{"compound": "PtLaBr", "space_group": "P21/c", "method": "DFT-PBE", "volume [Å³ per atom]": 27.8}
{"compound": "Fe3Li3SbO8", "space_group": "C2/m", "method": "r2SCAN+U", "density [g/cm³]": 4.67, "energy above competing phases [meV/atom]": 81}
{"compound": "TlTaS3", "space_group": "Pnma", "method": "DFT-HSE06", "calculated least direct gap [eV]": 1.67, "expt.": "optical gap = 0.78 eV (at an unstated temperature)"}
{"compound": "NpSe3", "space_group": "Pm-3n", "method": "r2SCAN+rVV10", "volume [Å³ per atom]": 20.7}